First-principles data

Task: estimate the PET-OMAD-S (machine-learned potential) result for ordered Sn0.0625Si0.4375Ge0.5 (P-4m2) (+1.5% shear strain between [001] and [100]).
Answer: strain energy per atom 0.755 meV per atom and shear stress 0.733 GPa

Q: What does PET-MAD-S 1.6 (machine-learned potential) give for Zr2Si3C5 (R3m)?
A: The shear modulus (VRH average) is 63.92 GPa, the polycrystalline Young's modulus (Hill) is 170.0 GPa, the elastic stiffness coefficient c11 is 313.1 GPa, the elastic stiffness coefficient c12 is 74.10 GPa, the elastic stiffness coefficient c13 is 95.12 GPa and the elastic stiffness coefficient c33 is 346.5 GPa.

Q: What does PBEsol give for TaNbAsP (Imm2) (-1.6% biaxial strain in the (100) plane)?
A: The average volume per atom is 16.0 Å3/atom.

Q: What does TPSS give for ordered CdS0.5Te0.25Se0.25 (Pm) (Pm order with 46% unlike pairs)?
A: The theoretical band gap is 0.59 eV.

Task: estimate the AM05 result for a nanosheet of B2PN (-3% biaxial strain in its plane).
Answer: theoretical smallest direct gap 1.500 eV

Task: estimate the PBE result for NiCu4Zn5 (P4/mmm) (+1.6% biaxial strain in the (001) plane, other dimensions held).
Answer: density of states N(E) averaged over approximately EF ± 0.2 eV 0.345 states/eV per atom and ⟨σ∥⟩ (tension positive) 3.629 GPa

Q: What does PBE give for ordered Ba0.5Sr0.5HfO3 (P4/mmm)?
A: The elastic stiffness coefficient c33 is 328.5 GPa, the elastic stiffness coefficient c44 is 82.42 GPa, the Voigt-Reuss-Hill Poisson ratio ν_VRH is 0.245, the polycrystalline longitudinal elastic wave velocity vl is 6.160 km s⁻¹, the S-wave velocity of the polycrystalline material is 3.582 km s⁻¹ and the θD^el is 483.5 K.

Q: What does HSE03 give for KMoS2 (P-1) (+2% uniaxial strain along [100], other dimensions held)?
A: The theoretical band gap is 1.22 eV.

Task: estimate the PBEsol result for HgGeO3 (R32) (-3% biaxial strain in the (0001) plane) (remark: doubtful).
Answer: density of states N(E) averaged over approximately EF ± 0.2 eV 0.035 states/eV per atom

Task: estimate the PBE+D3 result for ZnTe (P6222) (remark: without LO-TO splitting).
Answer: highest-frequency Γ mode without LO–TO splitting 206 cm⁻¹
When ZnTe (zinc blende, F-43m) is measured, the highest zone-centre phonon is 177 cm⁻¹ (single crystal, 300 K, off-resonance Raman).

Task: estimate the LDA result for KYBiTaO6 (P4mm).
Answer: effective mass of electrons 0.43 mₑ

Q: What does r²SCAN give for ordered Sn0.5Ge0.5Pb2 (P3m1) (at 1.5 GPa)?
A: The length of lattice vector a is 4.645 Å, the unit-cell parameter c is 11.58 Å, the ρ is 7.829 g/cm^3, the nearest-neighbor distance averaged over all atoms is 2.813 Å, the shortest Sn nearest-neighbour distance is 2.870 Å and the longest Sn–neighbour distance in the first coordination sphere is 2.908 Å.

Q: What does r²SCAN give for AlWMo2 (P2/m) (+0.8% biaxial strain in the (100) plane)?
A: The longest W–neighbour distance in the first coordination sphere is 2.741 Å and the out-of-plane strain ε⊥ for the (100) orientation is -0.577 %.

Q: What does WC give for MoPt (P-6m2) (-2% biaxial strain in the (0001) plane)?
A: The density of states N(E) averaged over approximately EF ± 0.2 eV is 0.756 states/eV per atom, the mean Fermi speed is 5.820 10⁵ m/s and the ⟨σ∥⟩ (tension positive) is -11.77 GPa.

Task: estimate the PBEsol result for SnGe2SiO8 (P2/m) (+0.5% biaxial strain in the (001) plane).
Answer: average volume per atom 9.7 Å3/atom

Task: estimate the PBE result for Pt3Zn3Ga2 (Pmm2).
Answer: average volume per atom 15.2 Å3/atom